G0W0@HSE06 predicts that Cu2Ge3O8 (C2/m) has a minimum spin-conserving direct band gap (HSE06+G0W0) of 4.82 eV, a spin splitting of the conduction band edge (HSE06+G0W0) of 0.00 eV, a HSE06+G0W0 band gap of 4.80 eV and an exchange splitting of the valence band maximum from G0W0 on top of HSE06 of 0.00 eV. G0W0@HSE06 gives Fe2AlVO6 (R3) a minimum spin-conserving direct band gap (HSE06+G0W0) of 2.77 eV, a spin splitting of the conduction band edge (HSE06+G0W0) of 0.28 eV, a HSE06+G0W0 band gap of 2.66 eV and an exchange splitting of the valence band maximum from G0W0 on top of HSE06 of 1.62 eV. G0W0@HSE06 gives Ca2CuO3 (Immm) a minimum spin-conserving direct band gap (HSE06+G0W0) of 4.45 eV, a spin splitting of the conduction band edge (HSE06+G0W0) of 0.00 eV, a HSE06+G0W0 band gap of 3.97 eV and an exchange splitting of the valence band maximum from G0W0 on top of HSE06 of 0.00 eV. Experiment gives it a band gap of 1.7 eV (electron spectroscopy). G0W0@HSE06 gives NiN2O2F4 (Pnnm) a minimum spin-conserving direct band gap (HSE06+G0W0) of 3.88 eV, a spin splitting of the conduction band edge (HSE06+G0W0) of 0.04 eV, a HSE06+G0W0 band gap of 3.74 eV and an exchange splitting of the valence band maximum from G0W0 on top of HSE06 of 0.78 eV. G0W0@HSE06 gives SrGe2VO6 (C2) a minimum spin-conserving direct band gap (HSE06+G0W0) of 3.34 eV, a spin splitting of the conduction band edge (HSE06+G0W0) of 0.59 eV, a HSE06+G0W0 band gap of 3.28 eV and an exchange splitting of the valence band maximum from G0W0 on top of HSE06 of 0.18 eV. G0W0@HSE06 gives MgSn2VO6 (R-3) a minimum spin-conserving direct band gap (HSE06+G0W0) of 1.65 eV, a spin splitting of the conduction band edge (HSE06+G0W0) of 0.00 eV, a HSE06+G0W0 band gap of 1.65 eV and an exchange splitting of the valence band maximum from G0W0 on top of HSE06 of 0.00 eV. G0W0@HSE06 gives NbV2O6 (P1) a minimum spin-conserving direct band gap (HSE06+G0W0) of 2.65 eV, a spin splitting of the conduction band edge (HSE06+G0W0) of 0.00 eV, a HSE06+G0W0 band gap of 2.61 eV and an exchange splitting of the valence band maximum from G0W0 on top of HSE06 of 0.00 eV. G0W0@HSE06 predicts that Cu2ZnMn(AsO4)2 (P1) has a minimum spin-conserving direct band gap (HSE06+G0W0) of 2.41 eV, a spin splitting of the conduction band edge (HSE06+G0W0) of 0.00 eV, a HSE06+G0W0 band gap of 2.30 eV and an exchange splitting of the valence band maximum from G0W0 on top of HSE06 of 0.00 eV. G0W0@HSE06 predicts that Cu3SiO4 (I-42m) has a minimum spin-conserving direct band gap (HSE06+G0W0) of 1.48 eV, a spin splitting of the conduction band edge (HSE06+G0W0) of 0.00 eV, a HSE06+G0W0 band gap of 1.44 eV and an exchange splitting of the valence band maximum from G0W0 on top of HSE06 of 0.00 eV. G0W0@HSE06 gives HgNi3O4 (P6_3/mmc) a minimum spin-conserving direct band gap (HSE06+G0W0) of 2.13 eV, a spin splitting of the conduction band edge (HSE06+G0W0) of 0.00 eV, a HSE06+G0W0 band gap of 1.84 eV and an exchange splitting of the valence band maximum from G0W0 on top of HSE06 of 0.00 eV. G0W0@HSE06 gives Y2CuO4 (Cmce) a minimum spin-conserving direct band gap (HSE06+G0W0) of 4.23 eV, a spin splitting of the conduction band edge (HSE06+G0W0) of 0.00 eV, a HSE06+G0W0 band gap of 3.64 eV and an exchange splitting of the valence band maximum from G0W0 on top of HSE06 of 0.00 eV. G0W0@HSE06 predicts that NiNb2O6 (P42/mnm) has a minimum spin-conserving direct band gap (HSE06+G0W0) of 3.84 eV, a spin splitting of the conduction band edge (HSE06+G0W0) of 0.00 eV, a HSE06+G0W0 band gap of 3.81 eV and an exchange splitting of the valence band maximum from G0W0 on top of HSE06 of 0.00 eV. In the lab, NiNb2O6 (columbite-type orthorhombic, Pbcn) shows a band gap of 2.2 eV.